Simulation summary

* Pt4Nb3 (#139): HISS (remark: without LO-TO splitting) top optical phonon 258 cm-1
* Sn5SrTe6 (#12): HSE06 lattice constant a 7.880 Å, lattice constant b 13.64 Å, lattice constant c 7.872 Å, density 6.023 g/cm³, mean distance to the nearest neighbour 3.172 Å, β of the conventional cell 109.4 °
* AgNi7 (#225): r²SCAN volume 11 Å³/atom
* As2Se3 (C2/m), -1% uniaxial strain along [010]: MACE-MPA-0+D3(BJ) (machine-learned potential) volume 24 Å³/atom; vs experiment: unstrained As2Se3 (C2/m): volume 23.13 Å³/atom (diffraction)
* YNa2KCl6 (#146): GGA-PBEsol lowest optical phonon at the zone centre (negative if imaginary) 62.16 cm⁻¹, mean electronic relative permittivity 2.626, long-wavelength refractive index (mean over directions) 1.621, birefringence (extraordinary less ordinary index) -0.001
* Ga3AlAs4 (P-43m), on the lattice of Ga3AlP4: CAM-B3LYP theoretical smallest direct gap 4.519 eV; vs experiment: Ga0.75Al0.25As (alloy, F-43m): band gap 1.81 eV (film, 300 K, direct, reflectivity)
* PtTe (#166), (0001) biaxial strain, ε = -1.6%: r²SCAN+D3(BJ) strain normal to the (0001) plane 2.176 %
* ZnTa2O6 (P42/mnm): r²SCAN (remark: doubtful) mean electron mass 1.45 m_e
* ScSiSe3 (R-3): HSE06+D3(BJ) elastic constant C33 46.70 GPa, elastic constant C44 14.52 GPa, Poisson's ratio (Hill average) 0.231
* SnCuHf (#186), +2% strain along the [1-100] axis, no transverse cell relaxation: GGA-PBEsol (remark: without LO-TO splitting) top optical phonon 206 cm-1
* GaAuPdHf (#216): LDA (remark: doubtful: it includes the strain energy of another functional's geometry) energy of formation -0.6 eV/atom
* RhScSi (#189): HSE06 density of states within about 0.2 eV of the Fermi level 0.245 states/eV per atom
* Cu2LiBa (#160): SevenNet-l3i5 (machine-learned potential) shear modulus (Hill average) 13.86 GPa, Young's modulus (Hill average) 36.07 GPa, elastic constant C11 62.04 GPa, elastic constant C12 22.76 GPa, elastic constant C13 13.56 GPa, elastic constant C33 50.91 GPa
* Cu2ZnPbS2Se2 (Fmm2): AM05 density of states within about 0.2 eV of the Fermi level 0.317 states/eV per atom
* InAgTiMg (#99): r²SCAN phonon-limited resistivity at 300 K 25 μΩ cm
* WNb5C6 (P-6m2): GGA-PBEsol (remark: without LO-TO splitting) top optical phonon 706 cm-1
* TiNbGe (#189): MACE-MPA-0 (machine-learned potential) shear modulus (Hill average) 96.45 GPa, Young's modulus (Hill average) 246.3 GPa, elastic constant C11 296.3 GPa, elastic constant C12 121.0 GPa, elastic constant C13 135.5 GPa, elastic constant C33 278.6 GPa
* Ga3B2As5 (#44): PET-OMat-S+D3(BJ) (machine-learned potential) energy of formation -0.1 eV/atom
* Bi3GaAl2Rb3H3 (#146): r²SCAN lowest optical phonon at the zone centre (negative if imaginary) 46.76 cm⁻¹
* RuVSi (#194): TM density of states within about 0.2 eV of the Fermi level 0.670 states/eV per atom
* AgAu2Nb (#123): GGA-PBEsol phonon-limited resistivity at 300 K 13 μΩ cm
* AlInHf4 (#187): GGA-PBEsol (remark: without LO-TO splitting) top optical phonon 277 cm-1
* Hf3Ti3Fe4Ni2 (I4/mmm): HSE06 energy of formation 0.0 eV/atom
* magnesium germanium arsenide (MgGeAs2) (#33): PET-MAD-S 1.6 (machine-learned potential) (remark: without LO-TO splitting) top optical phonon 296 cm-1
* ZnSiBi2 (#122): r²SCAN density of states within about 0.2 eV of the Fermi level 0.021 states/eV per atom
* ScYK2Te4 (#10): HSE06 energy of formation -1.5 eV/atom
* Ga3InSb2As2 (#38): HSE06 lowest optical phonon at the zone centre (negative if imaginary) 40.09 cm⁻¹
* Ti2Te3 (R-3m): r²SCAN+rVV10 density 6.039 g/cm³, mean distance to the nearest neighbour 2.776 Å, lattice constant a 3.879 Å, lattice constant c 30.29 Å, mean distance from the Ti site to its 6 nearest neighbours 2.821 Å
* Ta2CO (#164): GGA-PBEsol (remark: without LO-TO splitting) top optical phonon 667 cm-1
* MgCa2O3 (#164): QSGW theoretical band gap 7.8 eV
* AlGaPN (#156): PET-OMat-S (machine-learned potential) energy of formation -0.4 eV/atom
* RaN2 (#15): HSE06 density of states within about 0.2 eV of the Fermi level 0.440 states/eV per atom